Calculated properties

Within DFT (LDA), wurtzite aluminum antimonide (P6_3mc) is found to have a volume of 28.4 Å³/atom. As measured, AlSb (F-43m) has a volume of 28.86 Å³/atom (diffraction).
MoSTe (R3m) (-1.5% isotropic strain within the (0001) plane) was studied in PET-OMAD-S+D3(BJ) (machine-learned potential), where its volume equals 18.8 Å³/atom.
Ni3In3Sn2 (Pmm2) was studied in MACE-MPA-0 (machine-learned potential), where its volume equals 20.8 Å³/atom.
Within PBE+D3(BJ), SrSnPb2 (P4/mmm) (at 1 GPa) is found to have a volume of 29.8 Å³/atom.
LaPbP (P-6m2) was studied in AM05, where its volume equals 26.2 Å³/atom.
Within DFT-PBE, InCu7O4 (R-3m) is found to have a volume of 14.6 Å³/atom.
Within PET-OMAD-S (machine-learned potential), Cd4Te3Se (P-43m) is found to have a volume of 32.7 Å³/atom.
Within PBE+D3(BJ), cuprite (cuprous oxide) is found to have a volume of 12.9 Å³/atom. Experimentally, it has a volume of 12.96 Å³/atom (diffraction).
YTi2Pb2Sb (P4mm) (at 2 GPa) was studied in AM05, where its volume equals 24.7 Å³/atom.
MoSSe (Cm) (+1.5% isotropic strain within the (100) plane) was studied in GFN1-xTB (tight binding) (remark: doubtful: it relaxed to a cell whose proportions differ from the given one's by over 8%), where its volume equals 19.5 Å³/atom.
Within DFT-r2SCAN, HfTi3O8 (C2/m) (uniaxially strained by +1.5% along [001]) is found to have a volume of 11.0 Å³/atom.
HfCo2 (Fd-3m) was studied in DFT (LDA), where its volume equals 12.5 Å³/atom. Experimentally, it has a volume of 13.68 Å³/atom (diffraction).
Si5C4Ge (Cm) was studied in DFT-PBE, where its volume equals 12.1 Å³/atom.
Pb3ZrNb2O9 (P4/mmm) (-2% isotropic strain within the (001) plane) was studied in PET-OMat-S (machine-learned potential), where its volume equals 13.8 Å³/atom.
Within MACE-MPA-0 (machine-learned potential), BaCaZr2O6 (Fm-3m) is found to have a volume of 14.9 Å³/atom.
ZrGeSi4N8 (R3m) (+2% isotropic strain within the (11-20) plane) was studied in DFT-PBE, where its volume equals 10.0 Å³/atom.
Within PBE+D3(BJ), InVTe2Se2 (P-6m2) is found to have a volume of 23.9 Å³/atom.
Sn6As3I2Cl (C2/m) was studied in DFT-PBE, where its volume equals 30.5 Å³/atom.
Within PET-MAD-S 1.6 (machine-learned potential), Sn3Pb3Si2 (P3m1) is found to have a volume of 33.4 Å³/atom.
Cs2RbTaS8 (I-42m) was studied in MACE-MPA-0 (machine-learned potential), where its volume equals 30.6 Å³/atom.
Within AM05, cubic aluminum nitride (F-43m) is found to have a volume of 10.5 Å³/atom. When AlN (P63mc) is measured, the volume is 10.43 Å³/atom (diffraction).
Within DFT-PBE, Zr2TiSe6 (P-3m1) is found to have a volume of 21.7 Å³/atom.
Sn2C3Si3 (Cm) (uniaxially strained by +2.25% along [001]) was studied in DFT-r2SCAN, where its volume equals 15.5 Å³/atom.
AuInS2 (P3m1) was studied in PET-MAD-S 1.6 (machine-learned potential), where its volume equals 24.5 Å³/atom.